monoclinic Ga1 In1 N5 Sc1 Y2 (space group Cm) by AK13 -> calculated smallest direct gap 2.891 eV
tetradymite-type Bi2Se2Te, at a pressure of 6 GPa by MN12-L -> calculated smallest direct gap 0.872 eV; vs measured: Bi2Se2Te (alloy, R-3m) at ambient pressure: band gap 0.25 eV (ARPES at 10-80 K)
CuGa4AlTe8 (space group P-42m) by mTASK -> calculated smallest direct gap 0.997 eV
trigonal Pt1 S6 Zr2 (space group P-3m1), under uniaxial strain of +2% in the [1-100] direction by MN15 -> calculated smallest direct gap 3.555 eV
trigonal Cd1 H1 Sb1 Sr1 (space group P3m1), lattice fixed to that of SrZnSbH by DD-r²SCANH -> calculated smallest direct gap 2.637 eV
orthorhombic Ag1 Cu1 Fr2 O4 (space group Amm2) by DD-r²SCANH -> calculated smallest direct gap 4.250 eV
trigonal As2 Cs3 Na2 Rb1 (space group P3m1), lattice fixed to that of Cs3RbNa2P2 by DFT-r2SCAN -> calculated smallest direct gap 0.711 eV
rock-salt CdS (space group Fm-3m) by rSCAN -> calculated smallest direct gap 2.145 eV; vs measured: CdS (P63mc): band gap 2.45 eV (298 K)
Ba3Mg3AsN2H3 (space group R3) by HISS -> calculated smallest direct gap 2.373 eV, shear modulus (Hill average) 28.93 GPa, Young's modulus (Hill average) 71.53 GPa, elastic constant C11 100.8 GPa, elastic constant C12 38.06 GPa, elastic constant C13 27.57 GPa
tetragonal K2 Li1 Na1 Se2 (space group P-4m2), lattice fixed to that of K2NaLiS2 by DFT-r2SCAN -> calculated smallest direct gap 3.482 eV
Cu2CaGeTe4 (space group I-42m), -0.8% biaxial strain in the (100) plane by HSE03 -> calculated smallest direct gap 1.454 eV, energy relative to the unstrained cell 0.440 meV/atom, mean in-plane stress, positive in tension -0.287 GPa
rhombohedral As1 S2 Tl1 (space group R3m) by WC -> calculated smallest direct gap 0.629 eV; vs measured: As1 S2 Tl1 (lorandite, P21/c): band gap 2.25 eV (single crystal, polarized optical spectroscopy)
InAlPAs (space group R3m), at 1 GPa by LMBJ -> calculated smallest direct gap 2.135 eV
NaCl-type SrO, under uniaxial strain of -2.4% in the [111] direction by rev-vdW-DF2 -> calculated smallest direct gap 3.438 eV; vs measured: unstrained SrO (NaCl type, Fm-3m): smallest direct gap 5.79 eV (single crystal, 2 K, direct gap at X point)
monoclinic ordered Ga0.4Al0.6P (space group C2), lattice fixed to that of Ga2Al3As5 by DFT-HSE06 -> calculated smallest direct gap 2.615 eV
tetragonal F4 La2 O2 Sr1 (space group I4/mmm) by GW (G0W0@HSE06) -> calculated smallest direct gap 5.427 eV
orthorhombic Cd4 S3 Se2 Sr1 (space group Immm) by GW (G0W0@HSE06) -> calculated smallest direct gap 1.667 eV
tetragonal Ca1 Mo1 O4 (space group P4/nbm) by vdW-DF3-opt2 -> calculated smallest direct gap 2.841 eV; vs measured: Ca1 Mo1 O4 (tetragonal scheelite, I41/a): band gap 3.79 eV (powder, UV-vis diffuse reflectance)
orthorhombic C1 N1 Na1 O1 (space group Cmcm) by GW (G0W0@PBE) -> calculated smallest direct gap 8.138 eV
orthorhombic O4 Pb3 Zn1 (space group Pmm2), lattice fixed to that of ZnSn3O4 by DFT-HSE06 -> calculated smallest direct gap 2.518 eV
downeyite (SeO2) by evGW0@PBEsol -> calculated smallest direct gap 5.901 eV
monoclinic Ga1 In2 N5 Sc2 (space group C2/m) by DFT-HSE06 -> calculated smallest direct gap 2.711 eV
monoclinic As1 Ga1 In2 P1 Sb1 (space group Cm), shear strain of +3.38% between the [100] and [010] directions by HISS -> calculated smallest direct gap 0.865 eV, energy relative to the unstrained cell 2.833 meV/atom, shear stress 0.991 GPa
rhombohedral Rb1 Sc1 Te2 (space group R-3m), under uniaxial strain of +1% in the [1-100] direction by DFT-r2SCAN -> calculated smallest direct gap 1.615 eV
trigonal Mg2 N2 Sr1 (space group P-3m1), +1.5% [1-100] uniaxial strain, lateral dimensions fixed by DFT (LDA) -> calculated smallest direct gap 1.741 eV
rhombohedral Cd2 O6 Sb1 Y1 (space group R3), shear strain of +0.75% between the [0001] and [11-20] directions by ωB97X -> calculated smallest direct gap 8.476 eV
trigonal Al1 H1 S1 Si2 (space group P3m1), lattice fixed to that of GaSi2HS by DFT-HSE06 -> calculated smallest direct gap 2.226 eV
orthorhombic F4 La1 Lu3 Se4 (space group Imm2) by r²SCAN+D3(BJ)-ATM -> calculated smallest direct gap 2.315 eV
orthorhombic K2 Pt3 Se4 (space group Fmmm) by vdW-DF3-opt2 (remark: doubtful: it relaxed to a cell whose proportions differ from the given one's by over 8%) -> calculated smallest direct gap 0.807 eV
B3PSb2 (space group P3m1) by DFT-HSE06 -> calculated smallest direct gap 1.708 eV
orthorhombic Cu2 Hf1 Rb2 S4 (space group C222) by r²SCAN+SOC -> calculated smallest direct gap 2.565 eV
tetragonal Li1 Na1 O4 Si1 Sr1 (space group I-4), (001)-plane biaxial strain: -2% by DFT-HSE06 -> calculated smallest direct gap 6.829 eV